Experiment gives Gd (P63/mmc) a volume of 33.05 Å³/atom (106 K, diffraction). According to PBE0, alpha-Gd has a volume of 35 Å³/atom.